DFT results

formula	space group	case	functional	remark	result	lab value
Mo2Ag2Cu	I4mm, no. 107	under 4 GPa pressure	r²SCAN	without LO-TO splitting	highest zone-center phonon frequency 234 cm⁻¹	-
Ga3BP3As	Amm2, no. 38	keeping the Ga3BP3Sb lattice	GGA-PBEsol	-	lowest optical phonon at the zone centre (negative if imaginary) 82.64 cm⁻¹	-
NaAg3HfS4	P-43m, no. 215	-	MS2	-	volume 25 Å³ per atom	-
MoPt2-type VPt2	-	+2% isotropic strain within the (001) plane	mBEEF	-	volume 14 Å³ per atom	unstrained VPt2 (Immm): volume 14.39 Å³/atom (diffraction)
In2AlAs2Bi	Cm, no. 8	-	GGA-PBEsol	-	lowest optical phonon at the zone centre (negative if imaginary) 30.65 cm⁻¹; mean lattice thermal conductivity at 300 K 5.509 W/(m K); mean lattice thermal conductivity at 300 K with a single isotope of each element 5.511 W/(m K)	-
LaFeMnSi2	I-4m2, no. 119	-	HSE	-	density of states within about 0.2 eV of the Fermi level 0.314 states/eV per atom; spin polarisation near the Fermi level -41.04 %; largest spin moment on one atom 4.071 μB	-
Nb2NiSi2	Immm	-	HISS	without LO-TO splitting	highest zone-center phonon frequency 506 cm⁻¹	-
Sr2Cu2Ag	Immm, no. 71	-	r²SCAN	-	resistivity at 300 K 28 μΩ cm	-